Calculated properties

Within r²SCANh, vacancy-ordered double perovskite rubidium hexachlorotellurate(IV) is found to have a calculated band gap of 3.31 eV. When it is measured, the optical gap is 2.38 eV (300 K, diffuse reflectance).
weberite-type Na<sub>2</sub>Te<sub>2</sub>O<sub>7</sub> was studied in an optimally tuned hybrid with spin-orbit coupling, where its calculated band gap equals 3.76 eV.
Li2AuGa in F-43m was studied in r2SCAN, where its calculated band gap equals 0.00 eV.
RbCaBi in P4/nmm was studied in DD-r²SCANH with spin-orbit coupling, where its calculated band gap equals 1.70 eV.
Li2LuAuCl6 in P-1 was studied in r2SCAN, where its calculated band gap equals 4.02 eV.
MoOBr<sub>4</sub> in I4 (start: r²SCAN) was studied in GW (G₀W₀@r²SCAN), where its calculated band gap equals 1.49 eV.
Mg<sub>2</sub>P<sub>2</sub>O<sub>7</sub>·3H<sub>2</sub>O in P1 was studied in DD-r²SCANH, where its calculated band gap equals 9.91 eV.
Within evGW0, potassium metaarsenate in Pbcm is found to have a calculated band gap of 6.71 eV.
Within HSEsol, Ra2SnBr3Cl3 in P31m is found to have a calculated band gap of 4.38 eV.
Within r2SCAN, Mn<sub>2</sub>Ni<sub>3</sub>Si<sub>3</sub> in P6<sub>3</sub>/mcm is found to have a calculated band gap of 0.00 eV.
Within r2SCAN, Mg<sub>2</sub>Mo<sub>3</sub>F<sub>15</sub> in P2/m is found to have a calculated band gap of 0.12 eV.
LiMg2Ag in Fm-3m was studied in r2SCAN, where its calculated band gap equals 0.00 eV.
Within HSE06, Ba<sub>2</sub>BiO<sub>3</sub>I in P2<sub>1</sub>/m is found to have a calculated band gap of 4.39 eV.
Within r2SCAN, LaOs<sub>4</sub>As<sub>12</sub> in Im-3 is found to have a calculated band gap of 0.00 eV. When LaOs4As12 (Im-3) is measured, the band gap is 0 eV (a metal, no gap).
Within HSE06, LaMg<sub>3</sub>As<sub>3</sub> in R-3 is found to have a calculated band gap of 1.62 eV.
Na<sub>2</sub>TiN<sub>2</sub> in I-42d was studied in HSE06, where its calculated band gap equals 3.13 eV.